Computed values

hybrid DFT (HSE06) run on SrRu2S6 (P-31m) finished: calculated direct band gap = 1.343 eV
DFT-PBEsol run on PbZn3Te4 (I-42m) finished: calculated direct band gap = 1.262 eV
DFT (r2SCAN) run on Pb4MgS5 (lead magnesium sulfide) (#79) finished: calculated direct band gap = 1.528 eV
GLLB-SC run on GeClI (#62) finished: calculated direct band gap = 3.892 eV
HSEsol run on Au2Cs4PSb (#38) finished: calculated direct band gap = 1.577 eV
hybrid DFT (HSE06) run on In3PAsSb (#6), uniaxial strain ∥ [100]: -2.4% finished: calculated direct band gap = 0.316 eV, median optical transition energy E_med = 3.942 eV
ωB97X run on BeCdHgSe3 (beryllium cadmium mercury selenide) (#156) finished: calculated direct band gap = 5.609 eV
M08-HX run on TiGeO4 (I-4m2) finished: calculated direct band gap = 7.900 eV
DFT (r2SCAN) run on Ga4In3P6As (#160), under biaxial strain of +1% in the (0001) plane finished: calculated direct band gap = 0.976 eV
GW (G0W0 from HSE06) run on Sb7O5F11 (#5), at a pressure of 2.5 GPa finished: calculated direct band gap = 5.872 eV
DD-RSH-CAM run on alpha-KrF2 finished: calculated direct band gap = 8.420 eV
PBE0 run on LiRhSe2 (lithium rhodium selenide) (#164), at a pressure of 16 GPa finished: calculated direct band gap = 2.077 eV
ωB97X run on hexagonal LiO finished: calculated direct band gap = 10.10 eV [experimental value: optical gap 3.0 eV (powder, 295 K, UV/Vis diffuse reflectance)]
r2SCANh run on Au2ZnSnS4 (I-42m), on the lattice of Ag2ZnSnS4 finished: calculated direct band gap = 0.246 eV
hybrid DFT (HSE06) run on Tl2PdHg2Cl8 (thallium palladium mercury chloride) (#12) finished: calculated direct band gap = 3.122 eV
DD-r2SCANH run on C8H6BrN3O2 (#2), under biaxial strain of +2.4% in the (001) plane finished: calculated direct band gap = 5.572 eV
hybrid DFT (HSE06) run on Y2S3 (Fddd), -1% biaxial strain in the (001) plane finished: calculated direct band gap = 2.722 eV [experimental value: unstrained Y2S3 (monoclinic, P21/m): band gap 2.58 eV]
HSE06+D3 run on PSF3 (Pmn21), at 6 GPa finished: calculated direct band gap = 6.293 eV, hole effective mass (harmonic mean over directions) = 1.393 m0
sX-LDA run on Sc3SbIn2F14 (#44), at a pressure of 15 GPa finished: calculated direct band gap = 4.004 eV
B1WC run on SrBa3Ge2O6 (#164), under biaxial strain of -2% in the (10-10) plane finished: calculated direct band gap = 3.246 eV
HSE06+D3(BJ) run on C6H8Al2O4 (P-1), at 6 GPa finished: calculated direct band gap = 4.116 eV
evGW0@r2SCAN run on RbGaBr6 (rubidium gallium bromide) (#1) finished: calculated direct band gap = 5.584 eV
PBEsol0 run on CuCd2GaS4 (copper cadmium gallium sulfide) (#121), uniaxial strain ∥ [001]: -0.5% finished: calculated direct band gap = 2.482 eV
hybrid DFT (HSE06) run on Pb3Mg2S5 (lead magnesium sulfide) (#139), using the Pb3Cd2S5 cell parameters finished: calculated direct band gap = 1.294 eV
HISS run on C24H10F24N10Rh2 (#2) finished: calculated direct band gap = 5.260 eV
hybrid DFT (HSE06) run on SiGe4 (R-3m), at 1.5 GPa finished: calculated direct band gap = 1.089 eV [experimental value: Si0.2Ge0.8 (hexagonal (lonsdaleite, 2H) random alloy, P63/mmc): band gap 0.57 eV (nanostructure, 4 K, photoluminescence)]
DD-r2SCANH run on Mg2GeO4 (#122), +3% biaxial (001) strain at constant perpendicular cell length finished: calculated direct band gap = 6.654 eV [experimental value: Mg2GeO4 (spinel, Fd-3m): optical gap 5.1 eV (film, spectroscopic ellipsometry)]
EV93 run on C4H5N3O2 (#1), at a pressure of 2 GPa finished: calculated direct band gap = 2.254 eV
PBE0-1/3 run on K9NTe3 (#221) finished: calculated direct band gap = 1.917 eV
rSCAN run on InLaGeN2O2 (#156) finished: calculated direct band gap = 1.498 eV
r2SCAN+D3(BJ) run on C10H6Cl2N2S2 (P-1), at 2 GPa finished: calculated direct band gap = 2.472 eV
hybrid DFT (HSE06) run on Ca4SeTe3 (#65) finished: calculated direct band gap = 2.218 eV